1. YSc15In16S48 in P1: HSE06+D3 total magnetic moment per atom 0.00 Bohr magnetons per atom
2. RhAu8(301) surface in I4/mmm: r2SCAN+rVV10 workfunction 5.33 eV
3. BaCd2P2 in P-3m1: HSE06 theoretical band gap 1.48 eV; vs experiment: band gap = 1.46 eV (powder, photoluminescence)
4. Fe2Pt3Al in Cmmm: r²SCAN maximum on-site magnetic moment 3.32 μB, magnetic polarization J 0.99 T, spin polarization ratio at the Fermi energy (absolute value) 49 %, min(E_non-FM) − EFM 28 meV per magnetic atom
5. SiAs in P-3m1: r2SCAN+D4 total magnetic moment per atom 0.00 Bohr magnetons per atom
6. YMoO3 in Pnma, (100) surface: the study of adsorption in HSE06+D4 (starting from r2SCAN's structures) hydrogen adsorption energy E_ads at the HSE06-D4 level -0.96 eV
7. antifluorite Mg2Sn: r²SCAN energy cost of the most favourable interchange of two atoms of different species 3.30 eV
8. Na2Ni(C3H2O3N3)4·6H2O in P-1: r2SCAN+rVV10 (remark: the magnetic order is undecided) total magnetic moment per atom 0.03 Bohr magnetons per atom
9. Sc4As2O in I4/mmm: r²SCAN bulk modulus 107 GPa
10. Sc2Hf3N4 in P-3m1: PBEsol G-modulus 129 GPa, modulus of elasticity 322 GPa
11. ZnSiF6 in R-3: r2SCAN+rVV10 atomic volume 10.6 Å^3/atom
12. Zr4Cu2O in Fd-3m: r2SCAN+rVV10 total magnetic moment per atom 0.17 Bohr magnetons per atom